Computed values

| Formula | Symmetry | Case | Functional | Remark | Largest single-site spin moment (m_max) [Bohr magnetons] | experiment |
|---|---|---|---|---|---|---|
| americium(III) chloride | No. 176 | (0001) surface plane, slab thickness = 4.1 Å | HSE06 | doubtful: the result may have an error that comes from the set-up or the analysis | 5.732 | - |
| Ti2VO6 | Pnnm | (100) surface, 7.0 Å film | r2SCAN | - | 0.785 | - |
| K3WO3F3 | R3 | Cl substituting for O, 1 in 9 | r2SCAN+D3(BJ) | doubtful: the result may have an error that comes from the set-up or the analysis | 0.424 | - |
| Si2N2O | Cmc21 | Nb substituting for Si, 1 in 16 | PBEsol+SOC | doubtful: differences from other cells or methods may come from unequal k-meshes, smearings or other settings | 0.696 | - |
| Ba₂La₂CoTe₂O₁₂ | No. 148 | - | PBEsol | - | 2.496 | ordered moment = 0.63 μB (for Co, 1.6 K, powder neutron diffraction) |
| barium iron bismuth oxide Ba₄FeBi₃O₁₂ | No. 229 | - | HSE12 | - | 4.165 | - |
| trirutile-type nickel antimonate | - | (100) surface plane, slab thickness = 4.7 Å | r2SCAN | - | 1.670 | - |
| copper tungstate | No. 14 | (001) surface plane, slab thickness = 7.9 Å | N12 | not the ground state | 0.553 | - |
| bismuth oxyselenide | No. 139 | Zn(Bi) defect, 1 out of 10 | r2SCAN+D4 | - | 0.193 | - |
| gamma-GaSe | - | Re substituting for Se (site 2 of 2), 1 in 14 | r2SCAN | doubtful: differences from other cells or methods may come from unequal k-meshes, smearings or other settings | 2.271 | - |
| corundum-type titanium(III) oxide | No. 167 | Mn(Ti) defect, 1 out of 16 | HSE06 | - | 4.478 | - |
| Gd₂SCl₄ | No. 15 | (001) surface plane, slab thickness = 6.8 Å | r2SCAN | - | 6.994 | - |
| YbPt₃ intermetallic | No. 221 | Co(Pt) defect, 1 out of 24 | PBEsol | - | 1.911 | - |
| vanadium indium oxide VInO₃ | No. 161 | - | HSEsol | - | 1.867 | - |
| gadolinium lanthanum oxide GdLa₂O₃ | No. 164 | (10-10) surface plane, slab thickness = 9.2 Å | HSEsol | doubtful: the result may have an error that comes from the set-up or the analysis | 6.991 | - |
| dicalcium aluminate | No. 46 | Sb(Ca) defect, 1 out of 8 | WC | doubtful: the result may have an error that comes from the set-up or the analysis | 0.097 | - |
| HgCoC4N4S4 | I-4 | - | PBEsol | - | 2.267 | - |
| LiH₂AsOF₆ | No. 74 | neutral V(H) defect, 44-atom simulation cell | r2SCAN+rVV10 | doubtful: differences from other cells or methods may come from unequal k-meshes, smearings or other settings | 0.420 | - |
| hafnium vanadium fluoride HfVF₆ | No. 225 | - | SOGGA | - | 2.631 | - |
| silver chromium aluminum sulfide AgCr₄AlS₈ | No. 216 | - | r2SCAN+rVV10 | not the ground state | 2.889 | - |
| scheelite-type BaWO4 | I41/a | Lu substituting for Ba, 1 in 4 | r2SCAN | - | 0.317 | - |
| FeB₂O₄ | No. 15 | - | optPBE-vdW | not the ground state | 3.605 | - |
| CuNi₂TeO₆ | No. 146 | neutral Ni(Te) defect, 40-atom simulation cell | r2SCAN+rVV10 | doubtful | 1.685 | - |
| vanadium aluminum oxide VAlO₃ | No. 11 | (100) surface plane, slab thickness = 19.6 Å | r2SCAN+D3(BJ) | not the ground state | 1.689 | - |
| BaEr2NiO5 | Immm | - | r2SCAN | - | 2.956 | ordered moment = 7.9 μB (for Er, 4 K, neutron powder diffraction) |
| CrFeCo₂ intermetallic | No. 123 | neutral V(Fe) defect, 32-atom simulation cell | r2SCAN | doubtful | 3.055 | - |
| scheelite-type strontium molybdate | - | H(O) defect, H doping level: 12.5% | r2SCAN | doubtful: differences from other cells or methods may come from unequal k-meshes, smearings or other settings | 0.455 | - |
| francium iron fluoride Fr₃FeF₆ | No. 225 | (110) surface plane, slab thickness = 10.1 Å | HSE06 | - | 4.270 | - |
| Rb₂OsF₂Cl₄ | No. 12 | - | r2SCAN | - | 1.134 | - |
| hafnium vanadium oxide HfV₂O₆ | No. 12 | - | EV93 | - | 1.003 | - |
| uranium scandium sulfide UScS₃ | No. 63 | - | HSE06 | - | 2.359 | - |
| copper molybdate | No. 63 | (110) surface plane, slab thickness = 9.6 Å | HSE03 | doubtful: differences from other cells or methods may come from unequal k-meshes, smearings or other settings | 0.769 | - |